- HfZrN2 (Pmmn, No. 59): DFT (r2SCAN) a-axis length 3.165 Å, lattice parameter b 5.454 Å, lattice constant c 5.485 Å
- CaV2O5 (Pmmn): hybrid DFT (HSE06) (remark: not the ground state) a-axis length 3.570 Å, lattice parameter b 11.31 Å, lattice constant c 5.031 Å [experimental value: a = 3.6 Å (X-ray diffraction, on the paper's own axes)]
- cadmium sulphide (CdS) (R3m, No. 160): hybrid DFT (HSE06) a-axis length 4.167 Å, lattice constant c 30.52 Å, mass per unit volume 4.705 g/cc, average nearest-neighbour interatomic distance 2.548 Å, shortest interatomic distance 2.547 Å [experimental value: CdS (P63mc): density = 4.9 g/cm³]
- W3Se2Te4 (P3m1, No. 156), Ta dopant on a W site (Ta_W) (site 2 of 3), 1 in 12: r²SCAN+rVV10 a-axis length 3.465 Å, lattice constant c 21.38 Å, doped-site bond distance d_avg, averaged over the 6 nearest neighbours 2.597 Å, volume change per atom 0.301 %
- In2SnBi2 (C2/m), Al substituting for Sn, 12.5% Al: DFT (PBEsol) (remark: doubtful: the cells may differ in a second way, such as a distortion that only some of them made, so their differences needn't come from the stated change) a-axis length 9.525 Å, lattice parameter b 5.500 Å, lattice constant c 11.22 Å, volume change per atom -0.291 %
- 3R graphite (carbon), Ge substitutional (Ge_C), 1 in 64: r²SCAN+rVV10 a-axis length 2.470 Å, lattice constant c 10.40 Å, doped-site bond distance d_avg, averaged over the 3 nearest neighbours 1.777 Å, volume change per atom 5.564 %
- Zr4O (Pm-3m, No. 221), S dopant on an O site (S_O), 1 in 7: DFT (r2SCAN) a-axis length 4.595 Å, doped-site bond distance d_avg, averaged over the 6 nearest neighbours 2.470 Å, volume change per atom 3.046 %
- Ca2ScSbO6 (P21/c), As substituting for Sb, 1 in 4: DFT (r2SCAN) a-axis length 5.464 Å, lattice parameter b 5.599 Å, lattice constant c 9.522 Å, doped-site bond distance d_avg, averaged over the 6 nearest neighbours 1.864 Å, volume change per atom -1.891 %
- La2Ga2Sn (P4/mbm, No. 127): DFT (r2SCAN) a-axis length 7.499 Å, lattice constant c 4.698 Å
- NbCo2Al3 (P4/mmm): DFT (r2SCAN) a-axis length 2.839 Å, lattice constant c 9.684 Å, mass per unit volume 6.206 g/cc, average nearest-neighbour interatomic distance 2.512 Å, shortest interatomic distance 2.443 Å
- Ba3Pt3Ga (P-1, No. 2), La dopant on a Ba site (La_Ba) (next to 2 Ga and 6 Pt), 1 in 12: DFT (r2SCAN) a-axis length 4.438 Å, lattice parameter b 6.359 Å, lattice constant c 15.04 Å, doped-site bond distance d_avg, averaged over the 8 nearest neighbours 3.247 Å, volume change per atom -1.096 %
- NiAl3 (Pmmm), Ge substituting for Al (next to 10 Al and 2 Ni), 1 in 24: DFT (r2SCAN) a-axis length 2.759 Å, lattice parameter b 3.584 Å, lattice constant c 5.586 Å, doped-site bond distance d_avg, averaged over the 12 nearest neighbours 2.766 Å, volume change per atom 0.300 %